First-principles data

| Compound | Space group | Theory | Remark | Mean atomic volume [Å3/atom] | observed |
|---|---|---|---|---|---|
| 1T-SnSe2 | #164 | CHGNet 0.3.0+D3(BJ) (machine-learned potential) | doubtful: it relaxed to a cell whose proportions differ from the given one's by over 8% | 25 | volume 25.64 Å³/atom (diffraction) |
| Hf2MnRh | P4/mmm | r²SCAN-L | - | 16 | - |